First-principles data

With DFT (PBEsol), we obtain for NbTi2O6 in P-31m (remark: doubtful) a volume of 10.5 Å³/atom.
With DFT (PBEsol), we obtain for Co3FePdNi3 in P4mm a density of states within about 0.2 eV of the Fermi level of 1.132 states/eV per atom, a spin polarisation near the Fermi level of -72.99 % and a largest spin moment on one atom of 2.701 μB.
Experiment gives unstrained Bi2O2Se (I4/mmm) an electron mass of 0.37 m_e (along c). With DFT (r2SCAN), we obtain for Bi2O2Se in I4/mmm ([001]–[100] shear strain: +0.75%) a mean electron mass of 0.19 m_e.
With DFT (PBEsol), we obtain for InAl2B2As5 in P1 (50% unlike-species pairs, P1 ordering) an energy relative to the Cm order with 37% unlike pairs of 10.18 meV/atom.
With TASK, we obtain for Ba4Mg4AsP3O2 in Amm2 ((010)-plane biaxial strain: -4.5%) a calculated smallest direct gap of 0.930 eV.
With PET-MAD-S 1.6 (machine-learned potential), we obtain for Hf5Al in P-62m (remark: without LO-TO splitting) a top optical phonon of 230 cm-1.
With r²SCAN+D3(BJ), we obtain for HfS3 in P21/m a mean electron mass of 0.65 m_e.
Experimentally, ZnS (sphalerite, F-43m) at ambient pressure has a band gap of 3.6 eV. Calculations on ZnS in P63mc (P = 7.5 GPa) with DFT (PBEsol) yield a calculated smallest direct gap of 2.444 eV.